Computed values

WMoNSi (space group Pmm2), on the lattice of WMoCSi
functional: r2SCAN
avg. NN distance rNN: 2.285 Å
average nearest-neighbor distance at the 6-coordinate N site: 2.223 Å

zinc-blende InP (space group F-43m)
functional: HSE06@PBE
theoretical band gap Eg: 1.32 eV
observed: band gap 1.34 eV (cubic, 293 K)

TaNb₂ (space group I4/mmm, tetragonal), keeping the TaMo₂ lattice
functional: PBE
near-Fermi-level density of states (DOS, window half-width ≈ 0.2 eV): 1.214 states/eV per atom
⟨vF⟩: 5.327 10⁵ m/s

KLaO₂ (space group R-3m, rhombohedral)
functional: rSCAN
volume: 18.5 Å3/atom
observed: volume 18.49 Å³/atom (diffraction)